Calculated properties

MgHg2Zn3Se6 (space group P3m1)
functional: r2SCAN+D4
hole mass (harmonic mean over directions): 0.284 m_e

PtB2O4 (space group C2/c)
functional: HSE06
theoretical smallest direct gap: 1.008 eV

Ag2V (space group Cmcm)
functional: PBEsol
remark: not the ground state
volume: 15.7 Å³/atom

Pt2ZrS4Se2 (space group Cm)
functional: rVV10
volume: 22.1 Å³/atom

InZrMg2 (space group C2/m)
functional: SevenNet-0 (machine-learned potential)
highest zone-centre vibration of the computed cell: 227.9 cm⁻¹

InBPSb (space group R3m), -1% uniaxial strain parallel to [0001]
functional: PBEsol
volume: 21.3 Å³/atom

In2S2Te (space group I41md)
functional: PBEsol
bulk modulus: 16 GPa

AgSbO2 (space group Pnma)
functional: HSE06
theoretical band gap: 2.12 eV

3R-WS2 (space group R3m), -0.8% uniaxial strain parallel to [1-100]
functional: optB88-vdW
lowest optical phonon at the zone centre (negative if imaginary): 289.2 cm⁻¹

Ga2Al2N3As (space group P3m1), +2% biaxial strain in the (0001) plane
functional: r2SCAN
strain normal to the (0001) plane: -1.415 %

BaAgGa6 (space group P4/mmm)
functional: r2SCAN
volume: 21.0 Å³/atom

Si4GeSn3 (space group Cmm2)
functional: PET-MAD-S 1.6 (machine-learned potential)
bulk modulus: 62 GPa

Zn3Cd2S4Se (space group I-4m2)
functional: PBEsol
hole mass (harmonic mean over directions): 0.321 m_e
shear modulus (Hill average): 24.09 GPa
Young's modulus (Hill average): 64.71 GPa
elastic constant C11: 109.0 GPa
elastic constant C12: 36.15 GPa

CaIn2P2 (space group R-3m), on the lattice of BaIn2P2
functional: mTASK
theoretical band gap: 1.03 eV

SnMgO2 (space group I4mm), under biaxial strain of +1% in the (100) plane
functional: r2SCAN+D3(BJ)
remark: without LO-TO splitting
highest zone-center phonon frequency: 593 cm-1

SnCu2Te3 (space group Imm2), P = 3 GPa
functional: r2SCAN
lattice constant a: 4.288 Å
lattice constant b: 12.77 Å
lattice constant c: 5.973 Å
density: 6.382 g/cm³
mean distance to the nearest neighbour: 2.564 Å
shortest distance from Te to its first shell of neighbours: 2.524 Å
experiment: SnCu2Te3 (Imm2): a = 4.274, b = 12.833 Å (powder XRD, on the paper's own axes); SnCu2Te3 (cubic, F-43m) at ambient pressure: density = 6.29 g/cm³ (X-ray density from lattice parameters)